CuNbO₃ (P1̄) by r2SCAN+D3(BJ)-ATM -> volume per atom 12 Å³/atom; vs experiment: CuNbO3 (C2/m): volume 13.54 Å³/atom (diffraction)
BeTl₂SiTe₄(1 0 0) surface (I4̄2m), 4.2 Å slab by HSE06 -> theoretical minimum direct energy gap 1.004 eV
YVO4 (I41/amd) by HSE06 -> theoretical largest gap near EF 4.476 eV, theoretical energy separation between the highest filled and lowest empty states 4.476 eV; vs experiment: band gap 3.7 eV (host lattice of activated phosphor)
Ni6TiSi2Ge2 (Amm2) by PBEsol -> formation enthalpy -0.6 eV atom⁻¹
SrNi₂P₂(1 0 0) surface (I4/mmm), 15.6 Å slab by LDA -> work function Φ 4.2 eV
Pd₇Cu₄Ga (P3̄m1), Pt atom occupying a Pd lattice site (Pt_{Pd}) (next to 6 Cu and 8 Pd), 1 in every 21 substituted by r2SCAN -> a-axis length 4.267 Å, lattice parameter c 10.45 Å, mean dopant-site bond length (CN = 14) 2.784 Å, relative change in volume per atom 0.044 %
CoPtNi₂Al₂(1 1 0) surface (P4mm), 8.0 Å slab by PET-OMat-S (machine-learned potential) -> surface energy 1.7 J/m^2
Sr₂MnReSi₂ (P4̄m2) by PET-OMat-S (machine-learned potential) (remark: doubtful: the cell and its end members may not have kept one structure) -> alloy formation enthalpy from the P4/nmm parent compounds SrMnSi and SrReSi -21.87 meV per atom
Rb₆AlSb₃ (P2₁/m), neutral Sb-site vacancy (V_{Sb}) (8-fold site), periodic cell with 40 atoms by r2SCAN -> mean outward NN displacement Δr around the defect -0.460 Å, maximum host-atom displacement Δr_max 0.461 Å
KNaZn₃O₄ (Cm) by LC-ωPBE -> theoretical largest gap near EF 8.165 eV, theoretical energy separation between the highest filled and lowest empty states 8.165 eV
Pd₂TeSe₆ (P3̄1m) by LDA (remark: doubtful: it includes the strain energy of another functional's geometry) -> formation enthalpy -0.2 eV atom⁻¹
AgZnTe₂ (I4̄2d) by PET-OMat-S (machine-learned potential) -> bulk modulus K 40 GPa